Pb3MgS3Se (space group R3m); DFT-HSE06; calculated minimum direct band gap: 1.122 eV
Ti3CoIr2Al6 (space group Cmmm), at 5 GPa; PET-OMAD-S (machine-learned potential); lowest optical phonon frequency at Γ (imaginary shown as negative): 107.3 cm^-1
In4As2PSb (space group I-4), +2% biaxial strain in the (001) plane, other dimensions held; GFN1-xTB (tight binding) (remark: without LO-TO splitting); ω_max(Γ): 295 cm^-1
CaF2 (space group Fm-3m), +1% uniaxial strain along [110]; HISS; calculated minimum direct band gap: 10.84 eV [lab value: unstrained CaF2 (fluorite, Fm-3m): smallest direct gap 11.7 eV (single crystal, Γ15-Γ1 interband transition, above exciton peak, reflection spectra)]
ZnCd2C3N6 (space group C2/m); DD-r2SCANH; calculated band gap: 4.47 eV
Co2CuAl (space group Fm-3m); HSEsol (remark: doubtful); K0: 123 GPa
wurtzite BeSe (space group P63mc), +4.5% shear strain between [1-100] and [11-20]; evGW0@r2SCAN; calculated band gap: 4.27 eV [lab value: unstrained BeSe (F-43m): band gap 4.0 eV]
TaAlB (space group Cmcm); DFT-PBEsol; V/N: 12.4 Å^3/atom
MgScIrPt (space group F-43m); DFT-HSE06; formation enthalpy: -1.03 eV per atom
Ba2Al3NiGe4 (space group C222); DFT-PBEsol; average distance between Ni and its 4 nearest neighbours: 2.461 Å
Zr4CdGa (space group I422), uniaxial [110] strain of -2%; HSEsol+SOC; calculated band gap: 0.00 eV
Ga (space group R-3m), at 2 GPa; DFT-HSE06; calculated band gap: 0.00 eV [lab value: Ga (phase not stated) at ambient pressure: band gap 0 eV (a metal, no gap)]
ordered HgSe0.75S0.25 (space group Amm2), uniaxial [010] strain of -4.5%; N12; E_strain: 6.858 meV per atom; uniaxial stress (+ tensile, − compressive): -1.463 GPa
HfPtSSe3 (space group P3m1); DFT (LDA); N(E) within ~0.2 eV of EF: 0.151 states/eV per atom
SrCaIr2Si2 (space group P4mm); DFT-HSE06; lowest optical phonon frequency at Γ (imaginary shown as negative): 109.3 cm^-1
La2Ni2GaAs (space group P-6m2); DFT-r2SCAN; basal-plane ρe-ph at 300 K: 57.51 μΩ·cm; phonon contribution to the c-axis resistivity at 300 K: 184.4 μΩ·cm; electron-phonon coupling constant λ: 0.723; mean free path of electrons at 300 K: 2.507 nm
CuInAlGa3O8 (space group R3m); DFT-r2SCAN; V/N: 10.6 Å^3/atom
cubic Laves phase TaCo2; DFT (LDA); N(E) within ~0.4 eV of EF: 1.514 states/eV per atom; largest atomic spin magnetic moment: 0.000 μB
Ti3Zn2Cd (space group Cmmm); DFT-r2SCAN (remark: without LO-TO splitting); ω_max(Γ): 255 cm^-1
AlTe (space group C2/m); DFT-r2SCAN; length of lattice vector a: 7.153 Å; b-axis length: 4.136 Å; lattice parameter c: 4.134 Å; calculated density: 5.141 g cm⁻³; average nearest-neighbor distance: 2.920 Å; average distance between Te and its 6 nearest neighbours: 2.923 Å
chalcopyrite silver gallium selenide, P = 1.5 GPa; LAK; V/N: 25.7 Å^3/atom [lab value: AgGaSe2 (I-42d) at ambient pressure: volume 24.42 Å³/atom (diffraction)]
TaAl4 (space group R-3m); MS1; N(E) within ~0.2 eV of EF: 0.463 states/eV per atom
rhombohedral BaTiO3 (space group R3m), +1.6% biaxial strain in the (11-20) plane; MACE-MPA-0 (machine-learned potential); E_strain: 4.604 meV per atom; avg. in-plane stress (+ = tension): 3.251 GPa
ZrTiAs (space group I4/mmm); DFT-r2SCAN; V/N: 17.7 Å^3/atom
CdZn3Se2Te2 (space group R3m), uniaxial [11-20] strain of +0.75%; DFT-r2SCAN; E_strain: 0.287 meV per atom; uniaxial stress (+ tensile, − compressive): 0.447 GPa
lanthanum(III) selenide (space group Fddd); DFT-HSE06; formation enthalpy: -2.23 eV per atom [lab value: La2Se3 (cubic, I-43d): formation enthalpy -933 kJ/mol (298 K)]
Zn2Mg2SeTe3 (space group R3m); MS1; conduction-band effective mass: 0.14 mₑ
Sr2ZnNBi (space group P21/m); PET-OMAD-S+D3(BJ) (machine-learned potential); formation enthalpy: -0.78 eV per atom
Ca4PbTe5 (space group I4/mmm), P = 1 GPa; DFT-r2SCAN; static relative permittivity: 23.0
Y3RuAu2 (space group P4/mmm); DFT-r2SCAN; ρ(300 K): 17.7 μΩ·cm
Sr2Ag (space group Pnnm), at 1 GPa; r2SCAN+SOC; V/N: 41.5 Å^3/atom
TiRu2Sn (space group Fm-3m), at the lattice parameters of ZrRu2Sn; optPBE-vdW; calculated band gap: 0.00 eV